At the PET-OMAD-S (machine-learned potential) level, aluminium nitride (AlN) (F-43m, no. 216) ((111) biaxial strain, ε∥ = +2%, ε⊥ = 0) shows an E_strained − E_unstrained of 12.61 meV per atom and an average in-plane normal stress (+ tensile, − compressive) of 9.175 GPa.

At the PET-MAD-S 1.6 (machine-learned potential) level, AuIn4 (Ccce, no. 68) (biaxial ε∥ = +2%, (010) plane) shows an E_strained − E_unstrained of 2.745 meV per atom and an average in-plane normal stress (+ tensile, − compressive) of 0.756 GPa.

According to LDA, sulfur diiodide (SI2) (P42/mnm, no. 136) has a computed band-gap energy of 0.86 eV.

According to GGA-PBEsol, CoTiF6 (P4/mmm, no. 123) (ordered, space group P4/mmm, 67% unlike pairs) has an atomic volume of 14.5 Å^3/atom.

At the GGA-PBE level, magnesium metatitanate (MgTiO3) (I4/mcm, no. 140) shows an effective mass of electrons of 0.81 m₀.

According to r²SCAN, calcite-type nitrate of soda has an effective mass of electrons of 2.60 m₀.

At the GGA-PBEsol level, an atomically thin sheet of bismuth trisulfide (Bi2S3) (uniaxial strain of +3% parallel to the shortest primitive vector) shows an effective mass of electrons of 0.14 m₀.

According to MACE-MPA-0 (machine-learned potential), MgInGaO4 (Imma) has a K0 of 143 GPa.

At the r²SCAN level, Cd4SeSTe2 (Pm) shows an effective mass of electrons of 0.10 m₀.

At the GGA-PBE level, IrCo2NiAl4 (Pmmm, no. 47) (biaxial ε∥ = -2.25%, (001) plane) shows an electronic density of states near the Fermi level (within about 0.2 eV) of 0.415 states/eV per atom, a spin polarization near the Fermi level of 12.45 % and a max. atomic spin moment ms of 0.385 μB.

According to LDA, Au3InSn4 (P-3m1, no. 164) (biaxial ε∥ = -2.25%, (11-20) plane) has an electronic density of states near the Fermi level (within about 0.4 eV) of 0.406 states/eV per atom, an E_strained − E_unstrained of 4.818 meV per atom and an average in-plane normal stress (+ tensile, − compressive) of -1.444 GPa.

At the MACE-MPA-0 (machine-learned potential) level, Ni8CN (Fm-3m, no. 225) shows a shear modulus (VRH average) of 82.22 GPa, a Young's modulus (Voigt–Reuss–Hill average) of 218.3 GPa, a C11 of 361.4 GPa, a C12 of 135.9 GPa, a C44 of 66.42 GPa and a Poisson's ratio from the Hill-averaged bulk and shear moduli of 0.328.

According to SevenNet-0 (machine-learned potential), Ni3Cd3AlAs (Pmm2, no. 25) (remark: without LO-TO splitting) has a highest Γ-point phonon frequency of 305 cm⁻¹.

At the r²SCAN level, KInBr2 (P-3m1, no. 164) (remark: doubtful) shows an orientationally averaged effective hole mass (harmonic average) of 1.217 m₀.

At the GGA-PBEsol level, YMo4N5 (P4/mmm, no. 123) (uniaxially strained by -3% along [001]) shows an electronic density of states near the Fermi level (within about 0.2 eV) of 0.705 states/eV per atom, an E_strained − E_unstrained of 9.940 meV per atom and a uniaxial stress σ (positive in tension) of -5.341 GPa.

At the GGA-PBE level, ordered W0.75Mo0.25O3 (P4, no. 75) (remark: doubtful) shows a c-axis lattice parameter of 8.122 Å.

At the r²SCAN level, ordered Rb0.5K0.5VF5 (Pmc21, no. 26) shows a magnetization M of 0.00 μB per atom.

At the GLLB-SC level, ordered Sn0.5Ge0.5Se (Pmc21, no. 26) shows an orientationally averaged effective hole mass (harmonic average) of 0.401 m₀.

At the GGA-PBEsol level, La2CoZrO6 (P4/mmm, no. 123) (using the La2CoTiO6 cell parameters) shows an electronic density of states near the Fermi level (within about 0.2 eV) of 0.171 states/eV per atom, a spin polarization near the Fermi level of -16.48 % and a max. atomic spin moment ms of 0.262 μB.

According to GFN1-xTB (tight binding), ordered In0.4Ga0.2Al0.4P (Cm, no. 8) ((010) biaxial strain, ε∥ = -3%, ε⊥ = 0) has an E_strained − E_unstrained of 23.36 meV per atom and an average in-plane normal stress (+ tensile, − compressive) of -5.705 GPa.

According to HSE06@PBE, high-temperature clinoenstatite (MgSiO3) (C2/c) (+1% uniaxial strain along [100], other dimensions held) has a computed smallest valence-to-conduction band gap at the same k-point of 6.471 eV. In the lab, unstrained MgSiO3 (enstatite, Pbca) shows a band gap of 8.8 eV (300 K, normal-incidence specular reflectance).

At the GGA-PBEsol level, NiCu (Pm-3m, no. 221) shows an atomic volume of 10.8 Å^3/atom.

At the revPBE level, ordered Ta0.5Nb0.5C (P-6, no. 174) shows a computed band-gap energy of 0.00 eV.

At the LAK level, HfGeSi2O8 (I-4m2) shows a computed band-gap energy of 2.12 eV.

At the r2SCAN+D3(BJ)-ATM level, ordered Mg0.5Zn0.5O (P-3m1, no. 164) (uniaxially strained by -2.4% along [11-20]) shows an effective mass of electrons of 0.35 m₀.

According to PET-OMAD-S+D3(BJ) (machine-learned potential), In3GaPAs3 (R3m) (+3% uniaxial strain along [11-20]) has an atomic volume of 25.7 Å^3/atom.

According to SCAN, MgZrO3 (P4mm) (remark: doubtful) has an orientationally averaged effective hole mass (harmonic average) of 1.557 m₀.

At the HSEsol level, Ba2TiSnO6 (P4/mmm) (on the lattice of Sr2TiSnO6) shows a computed band-gap energy of 3.45 eV.

At the SevenNet-l3i5+D3(BJ) (machine-learned potential) level, disilicon hexaiodide (SiI3) (C2/m, no. 12) shows an atomic volume of 40.4 Å^3/atom. When SiI3 (R-3) is measured, the volume is 40.90 Å³/atom (173 K, diffraction).

According to GGA-PBE, PdTeSe (P3m1, no. 156) (biaxial ε∥ = -1.5%, (0001) plane) has an electronic density of states near the Fermi level (within about 0.2 eV) of 0.460 states/eV per atom.

At the GGA-PBEsol level, calcite-type strontium carbonate shows an atomic volume of 14.3 Å^3/atom. Experimentally, SrCO3 (Pnma) has a volume of 12.84 Å³/atom (diffraction).

At the PET-MAD-S 1.6 (machine-learned potential) level, KYPt2P2 (Pmm2, no. 25) shows a K0 of 90 GPa.